First-principles data

| crystal | symmetry | case | measured | method | remark | result |
|---|---|---|---|---|---|---|
| monoclinic ordered WTe1.75S0.25 | Cm | - | - | rev-vdW-DF2 | - | mean distance d_avg of the 6 nearest atoms from the W site 2.698 Å |
| hexagonal Y2SSe2 | P-6m2 | - | - | DFT-PBEsol | - | reciprocal of the direction-averaged inverse hole effective mass 0.279 m_e |
| monoclinic ordered Ba0.5Sr0.5TiO3 | Pm | -1.2% (001) biaxial strain | - | DFT-r2SCAN | - | electron band mass 0.78 m_e |
| matlockite PbFCl | - | [001] axis strained uniaxially by -3% | - | DFT-PBEsol | without LO-TO splitting | top zone-centre optical mode 290 cm^-1 |
| VO2 | Pnma | - | V2O4 (lenoblite): formation enthalpy = -1435 kJ/mol (298 K) | DFT-PBEsol | - | formation energy -2.43 eV/atom |
| trigonal ScYN2 | P3m1 | - | - | PET-MAD-S 1.6 (machine-learned potential) | - | average volume per atom 15.4 Å³/atom |
| orthorhombic Ru2CuNi | Pmmm | +1.5% (001) biaxial strain | - | PET-OMat-S (machine-learned potential) | - | average volume per atom 12.8 Å³/atom |
| ZrSnS2Se2 | - | free-standing 2D crystal, -1.5% in-plane biaxial strain | - | DFT-PBEsol | doubtful | workfunction 5.87 eV |
| KAsO2 | R-3m | - | KAsO2 (Pbcm): volume = 18.03 Å³/atom (diffraction) | MACE-MPA-0 (machine-learned potential) | - | average volume per atom 14.7 Å³/atom |
| B3N2P | Imm2 | - | - | DFT-PBE | without LO-TO splitting | top zone-centre optical mode 984 cm^-1 |
| rhombohedral Zr3Fe8Al | R3m | - | - | DFT-PBE | - | average volume per atom 13.9 Å³/atom |
| trigonal TaHfC2 | P-3m1 | - | TaHfC2 (alloy, Fm-3m): Young's modulus = 549 GPa (95.7% dense) | PET-OMAD-S (machine-learned potential) | - | G_VRH 148.8 GPa; Young's modulus (Voigt–Reuss–Hill average) 373.2 GPa; c11 446.6 GPa; c12 104.6 GPa; c13 154.8 GPa; c33 586.3 GPa |